Computed values

We ran r2SCAN+D3(BJ) on C20H14F4O4 in P-1 and found that its lattice constant c is 10.52 Å, its density is 1.580 g/cm³, its mean distance to the nearest neighbour is 1.175 Å, its shortest distance from C to its first shell of neighbours is 1.078 Å and its longest distance from C to its first shell of neighbours is 1.496 Å.
We ran DFT (PBEsol) on ErCoC (erbium cobalt carbide) in P42/mmc (+1.6% uniaxial deformation along [100]) and found that its lattice constant c is 6.636 Å, its density is 9.170 g/cm³, its mean distance to the nearest neighbour is 2.016 Å, its shortest distance from C to its first shell of neighbours is 1.788 Å, its longest distance from C to its first shell of neighbours is 1.818 Å and its mean transverse strain is -0.357 %.
We ran HSE06+D3 on C9H11NO3 in P1 (remark: doubtful: two programs disagree under rVV10) and found that its lattice constant c is 7.374 Å. Measurements on C9H11NO3 (P1) find a = 4.801, b = 6.552, c = 7.505 Å (single crystal, 173 K, single-crystal X-ray diffraction, on the paper's own axes).
When In6WO12 (indium tungsten oxide) in R-3 (+1.6% biaxial strain parallel to (10-10)) is calculated with HSE06 hybrid DFT, the lattice constant c is 9.092 Å, the density is 7.445 g/cm³, the mean distance to the nearest neighbour is 2.020 Å, the shortest distance from In to its first shell of neighbours is 2.061 Å, the longest distance from In to its first shell of neighbours is 2.323 Å and the strain normal to the (10-10) plane is -1.675 %. Experimentally, unstrained In6WO12 (R-3) has a = 9.494, c = 8.952 Å.
When HfMn2Ni9 intermetallic in P4/mmm (+0.75% uniaxial deformation along [100]) is calculated with r2SCAN meta-GGA, the lattice constant c is 10.73 Å, the density is 9.645 g/cm³, the mean distance to the nearest neighbour is 2.506 Å, the shortest distance from Hf to its first shell of neighbours is 2.560 Å, the longest distance from Hf to its first shell of neighbours is 2.623 Å and the mean transverse strain is -0.269 %.
When Mg4LaAl3 intermetallic in P4/mmm (-2% biaxial strain parallel to (100)) is calculated with r2SCAN meta-GGA, the lattice constant c is 8.941 Å, the density is 2.804 g/cm³, the mean distance to the nearest neighbour is 2.790 Å, the shortest distance from Al to its first shell of neighbours is 2.457 Å, the longest distance from Al to its first shell of neighbours is 2.808 Å and the strain normal to the (100) plane is 1.312 %.
We ran r2SCAN+D3(BJ) on S in P21/c (remark: doubtful) and found that its lattice constant c is 9.359 Å. As measured, it has a = 9.68, b = 7.641, c = 9.409 Å (163 K, X-ray structure analysis, on the paper's own axes).
When Ti4AlN3 (titanium aluminum nitride) in P63/mmc (+2% biaxial strain parallel to (10-10)) is calculated with r2SCAN meta-GGA, the lattice constant c is 23.86 Å, the density is 4.666 g/cm³, the mean distance to the nearest neighbour is 2.184 Å, the shortest distance from N to its first shell of neighbours is 2.063 Å, the longest distance from N to its first shell of neighbours is 2.159 Å and the strain normal to the (10-10) plane is -1.014 %. Measurements on unstrained Ti4AlN3 (413 MAX phase, P63/mmc) find a density of 4.7 g/cm³. Measurements on unstrained Ti4AlN3 (P63/mmc) find c = 23.381 Å (powder, X-ray diffraction).
When Ti2Ta5 intermetallic in R-3m (+1% uniaxial deformation along [11-20]) is calculated with r2SCAN meta-GGA, the lattice constant c is 19.91 Å, the density is 13.30 g/cm³, the mean distance to the nearest neighbour is 2.812 Å, the shortest distance from Ti to its first shell of neighbours is 2.790 Å, the longest distance from Ti to its first shell of neighbours is 2.887 Å and the mean transverse strain is -0.379 %.
When YbPd2Pt intermetallic in P4/mmm (-1.6% biaxial strain parallel to (001)) is calculated with r2SCAN meta-GGA (remark: doubtful), the lattice constant c is 4.098 Å, the mean distance to the nearest neighbour is 2.855 Å, the shortest distance from Yb to its first shell of neighbours is 2.855 Å and the longest distance from Yb to its first shell of neighbours is 2.876 Å.
We ran DFT (PBEsol) on PrTiGe (praseodymium titanium germanide) in P4/nmm (+2.4% biaxial strain parallel to (100)) and found that its lattice constant c is 7.937 Å, its density is 6.776 g/cm³, its mean distance to the nearest neighbour is 2.796 Å, its shortest distance from Ti to its first shell of neighbours is 2.682 Å, its longest distance from Ti to its first shell of neighbours is 2.845 Å and its strain normal to the (100) plane is -3.681 %. As measured, unstrained PrTiGe (P4/nmm) has a = 4.136, c = 7.913 Å (powder X-ray diffraction).
When NaUN4 (sodium uranium nitride) in R-3m is calculated with DFT (PBEsol) (remark: doubtful), the lattice constant c is 18.00 Å.
We ran DFT (PBEsol) on CrTiNbN3 (chromium titanium niobium nitride) in P3m1 (+2.25% biaxial strain parallel to (10-10)) and found that its lattice constant c is 7.395 Å, its density is 6.708 g/cm³, its mean distance to the nearest neighbour is 2.084 Å, its shortest distance from N to its first shell of neighbours is 2.045 Å, its longest distance from N to its first shell of neighbours is 2.215 Å and its strain normal to the (10-10) plane is -1.630 %.
We ran DFT (PBEsol) on Co2CuIn2 intermetallic in I4/mmm (+2.4% uniaxial deformation along [100]) and found that its lattice constant c is 16.18 Å, its density is 9.340 g/cm³, its mean distance to the nearest neighbour is 2.609 Å, its shortest distance from Co to its first shell of neighbours is 2.434 Å, its longest distance from Co to its first shell of neighbours is 3.054 Å and its mean transverse strain is -1.111 %.
When ZrS (zirconium sulfide) in P4/nmm (+1% uniaxial deformation along [100]) is calculated with r2SCAN meta-GGA, the lattice constant c is 5.555 Å, the density is 5.676 g/cm³, the mean distance to the nearest neighbour is 2.625 Å, the shortest distance from Zr to its first shell of neighbours is 2.625 Å, the longest distance from Zr to its first shell of neighbours is 2.868 Å and the mean transverse strain is -0.402 %. When unstrained ZrS (P4/nmm) is measured, a = 3.55, c = 6.31 Å (diffraction).
We ran r2SCAN meta-GGA on β-MoGe2 (-1.2% biaxial strain parallel to (100)) and found that its lattice constant c is 8.093 Å, its density is 9.029 g/cm³, its mean distance to the nearest neighbour is 2.645 Å, its shortest distance from Mo to its first shell of neighbours is 2.684 Å, its longest distance from Mo to its first shell of neighbours is 2.734 Å and its strain normal to the (100) plane is 0.660 %. As measured, unstrained MoGe2 (β, I4/mmm) has a = 3.313, c = 8.195 Å (X-ray diffraction). As measured, unstrained MoGe2 (β, MoSi2 type, I4/mmm) has a density of 8.91 g/cm³ (calculated from X-ray cell).
When MAX-phase GaMo2C (+0.75% uniaxial deformation along [11-20]) is calculated with r2SCAN meta-GGA, the lattice constant c is 13.01 Å, the density is 8.529 g/cm³, the mean distance to the nearest neighbour is 2.272 Å, the shortest distance from Ga to its first shell of neighbours is 2.747 Å, the longest distance from Ga to its first shell of neighbours is 3.086 Å and the mean transverse strain is -0.210 %. Experiment gives unstrained GaMo2C (Cr2AlC type, P63/mmc) c = 13.18 Å. Experiment gives unstrained GaMo2C (P63/mmc) a density of 8.79 g/cm³ (theoretical density from lattice parameters).
When Nb2Co3Si in P63/mmc is calculated with r2SCAN meta-GGA (remark: doubtful: two programs disagree under PBEsol), the lattice constant c is 7.498 Å.
We ran r2SCAN meta-GGA on CaLaZn intermetallic in I4mm (+0.8% uniaxial deformation along [100]) and found that its lattice constant c is 13.65 Å, its density is 4.391 g/cm³, its mean distance to the nearest neighbour is 3.176 Å, its shortest distance from Zn to its first shell of neighbours is 3.173 Å, its longest distance from Zn to its first shell of neighbours is 3.182 Å and its mean transverse strain is -0.191 %.
We ran r2SCAN+rVV10 on Ag2MoBr6 in R-3 (+1% uniaxial strain along [11-20]) and found that its lattice constant c is 17.79 Å, its density is 5.401 g/cm³, its mean distance to the nearest neighbour is 2.622 Å, its shortest distance from Ag to its first shell of neighbours is 2.803 Å, its longest distance from Ag to its first shell of neighbours is 2.877 Å and its mean transverse strain is -0.374 %.
We ran r2SCAN meta-GGA on Pb3CdSe4 (lead cadmium selenide) in P4/mmm (+1% biaxial strain parallel to (100)) and found that its lattice constant c is 12.21 Å, its density is 7.671 g/cm³, its mean distance to the nearest neighbour is 2.934 Å, its shortest distance from Cd to its first shell of neighbours is 2.841 Å, its longest distance from Cd to its first shell of neighbours is 3.051 Å and its strain normal to the (100) plane is -0.747 %.
When YbOCl in R-3m (-3% uniaxial strain along [11-20]) is calculated with HSE06+D3, the lattice constant c is 28.16 Å, the density is 6.896 g/cm³, the mean distance to the nearest neighbour is 2.351 Å, the shortest distance from Cl to its first shell of neighbours is 2.704 Å, the longest distance from Cl to its first shell of neighbours is 2.759 Å and the mean transverse strain is 0.964 %. Experiment gives unstrained YbOCl (R-3m) a = 3.725, c = 27.84 Å (powder, X-ray diffraction).
We ran DFT (PBEsol) on FeTi2Si2 (iron titanium silicide) in P4/mbm (+0.5% biaxial strain parallel to (100)) and found that its lattice constant c is 3.800 Å, its density is 5.046 g/cm³, its mean distance to the nearest neighbour is 2.390 Å, its shortest distance from Ti to its first shell of neighbours is 2.507 Å, its longest distance from Ti to its first shell of neighbours is 3.165 Å and its strain normal to the (100) plane is -0.438 %.
We ran r2SCAN meta-GGA on hcp Al in P63/mmc and found that its lattice constant c is 4.631 Å and its density is 2.808 g/cm³. In experiments on Al (phase not stated), the density is 2.7 g/cm³ (293 K, cubic).